Simulation summary

GGA-PBE predicts that ordered Mg0.5Zn0.5O in P-4m2 has an atomic volume of 12.3 Å³/atom. r2SCAN+D3(BJ)-ATM predicts that LaVSe4 in P2/m has a magnetic moment of 0.31 μB per atom. DFT-LDA predicts that ordered Mg0.25Zn0.75O in Amm2 has an atomic volume of 12.1 Å³/atom. WC predicts that niobium dioxide in P42/mnm (lattice parameters set to VO2 values) has an average DOS within approximately ±0.2 eV of the Fermi level of 0.502 states/eV per atom. optB88-vdW predicts that ordered Sn0.375Si0.125Ge0.5 in P-43m has an average DOS within approximately ±0.2 eV of the Fermi level of 0.016 states/eV per atom. GGA-PBEsol gives MgCu2-type HfMo2 a density of 11.69 g cm⁻³, an average nearest-neighbor distance ⟨dNN⟩ of 2.802 Å, an a of 7.494 Å and a ⟨dNN⟩ (Mo site, 6-fold coordination) of 2.650 Å. In the lab, it shows a = 7.55 Å (diffraction). In the lab, HfMo2 (phase not stated) shows a density of 11.5 g/cm³ (approximate). B3LYP predicts that ordered Cd0.4Zn0.6Se0.2Te0.8 in R3m (under 1 GPa) has a calculated band gap of 1.68 eV. GGA-PBEsol predicts that fcc indium (remark: doubtful) has a Fermi-surface average of vF of 13.64 10⁵ m/s. GGA-PBEsol predicts that LaScBr4Cl2 in Pm (remark: doubtful: it relaxed to a cell whose proportions differ from the given one's by over 8%) has an atomic volume of 29.1 Å³/atom. PET-OMat-S (machine-learned potential) gives KCuH3 in Pm-3m a heat of formation of 0.03 eV atom⁻¹. GGA-PBE gives Ta3VO10 in Pm (ε_biax = -0.8% in the (001) plane) a calculated band gap of 1.42 eV. r²SCAN gives Sr3In3Si2TaO14 in P321 a frequency of the lowest Γ-point optical mode (negative values denote imaginary frequencies) of -88.17 cm^-1. GGA-PBEsol gives potassium hexafluorotitanate in P-3m1 (shear strain of +4.5% between the [11-20] and [1-100] directions) (remark: doubtful) a hole eff. mass (directional harmonic avg.) of 5.672 m_0. GFN1-xTB (tight binding) predicts that gallium arsenide in Fm-3m (lattice parameters set to InAs values) (remark: without LO-TO splitting) has an ω_max(Γ) of 107 cm^-1. Experimentally, unstrained GaAs (F-43m) has a highest zone-centre phonon of 268.2 cm⁻¹ (far-infrared ellipsometry). r2SCAN+rVV10 gives Sr2SnTiO6 in I4/m (remark: doubtful: it includes the strain energy of another functional's geometry) a heat of formation of -3.07 eV atom⁻¹. DFT-LDA predicts that tellurium diiodide in P42/mnm (under 2 GPa) has an atomic volume of 39.1 Å³/atom.